Computed values

Y-Sc-Mg compound YScMg$_{6}$ (P4/mmm) by PET-MAD-S 1.6 (machine-learned potential) => cell volume per atom 24.4 Å^3/atom
Li$_{2}$MgY$_{3}$S$_{6}$ (lithium magnesium yttrium sulfide) (C2/m) by PBEsol (remark: without LO-TO splitting) => maximum zone-center phonon frequency (no LO-TO splitting) 298 cm^-1
Na-Ag-Pd-Al compound Na$_{2}$AgPd$_{3}$Al$_{4}$ (P$\bar{4}$m2) by PET-OMAD-S (machine-learned potential) (remark: doubtful: it relaxed to a cell whose proportions differ from the given one's by over 8%) => bulk modulus 71 GPa
LaCdPS (R$\bar{3}$m) by SOGGA => cell volume per atom 23.6 Å^3/atom
Ta$_{4}$SnC$_{2}$As (P$\bar{6}$m2) by r2SCAN => heat of formation -0.55 eV per atom
BaAg2ZnPb (Imm2) by rev-vdW-DF2 => calculated energy gap 0.00 eV
RbNiO$_{6}$I (P312), at 6 GPa by LDA (VWN) => calculated E$_{g}$ (direct) 1.321 eV
TlMgSbBr$_{6}$ (P$\bar{3}$1m) by WC (remark: doubtful: it includes the strain energy of another functional's geometry) => heat of formation -1.04 eV per atom
Y5NbZn6 (Immm) by r2SCAN => cell volume per atom 21.1 Å^3/atom
WVS2Te2 (No. 187), AFM, alternating (10-10) planes by rev-vdW-DF2 => cell volume per atom 20.5 Å^3/atom
Sb$_{2}$Te$_{2}$Se (Immm) by PBEsol => cell volume per atom 30.4 Å^3/atom [measured: Sb2Te2Se (R-3m): volume 30.32 Å³/atom (302 K, diffraction)]
LaBiIn$_{2}$O$_{6}$ (lanthanum bismuth indium oxide) (P$\bar{6}$m2) by HSE06 => density 7.268 g/cc, mean nearest-neighbour (NN) spacing 2.172 Å, unit-cell edge length a 3.766 Å, lattice parameter c 25.05 Å, average La-site bond length (6 nearest neighbors) 2.413 Å
LaMoO$_{4}$ (lanthanum molybdenum oxide) (I4$_{1}$/amd) by PBEsol => heat of formation -2.61 eV per atom
Ca$_{6}$SnSiO$_{2}$ (P4/mmm) by SevenNet-l3i5 (machine-learned potential) => bulk modulus 61 GPa
Ti$_{3}$NiPd$_{2}$Ge$_{2}$Si (Amm2) by LDA => calculated energy gap 0.00 eV
La-Cu-In-Ga compound LaCuInGa$_{2}$ (Imm2) by WC => mean density of states in a window of roughly ±0.2 eV centred on E$_{F}$ 0.306 states/eV per atom
Hf-Ti-Au-Zn compound HfTiAu$_{8}$Zn$_{6}$ (Cmmm), +1.2% uniaxial strain along [100] by r2SCAN => unit-cell edge length a 6.867 Å, unit-cell edge length b 13.12 Å, lattice parameter c 5.795 Å, density 13.96 g/cc, mean nearest-neighbour (NN) spacing 2.744 Å, min. Au–1NN distance 2.715 Å
Nb2Fe3Ni (R-3m), spins up-up-down by PBEsol => mean nearest-neighbour (NN) spacing 2.489 Å
TiNi2Si3 (R3m) by PET-OMat-S (machine-learned potential) => wavenumber of the lowest-lying optical phonon at the Brillouin zone centre (negative if imaginary) 127.6 cm^-1
CaBiSe$_{2}$Br (C2/m), +1.5% biaxial strain in the (001) plane by AM05 => calculated E$_{g}$ (direct) 1.640 eV
Nb$_{3}$CrAl$_{2}$B$_{2}$ (niobium chromium aluminum boride) (P3m1), on the lattice of Nb3CrAl2C2 by PBEsol => mean nearest-neighbour (NN) spacing 2.275 Å, average B-site bond length (6 nearest neighbors) 2.145 Å
Ti-Co-Ni compound TiCoNi$_{2}$ (P4/mmm), -1% biaxial strain in the (001) plane by EAM (force field) => cell volume per atom 12.3 Å^3/atom
Li-Ag-In compound Li$_{2}$AgIn (F$\bar{4}$3m) by LDA => cell volume per atom 16.3 Å^3/atom [measured: volume 17.74 Å³/atom (diffraction)]
Pb2CuO2Cl2 (I4/mmm) by r2SCAN => calculated energy gap 0.00 eV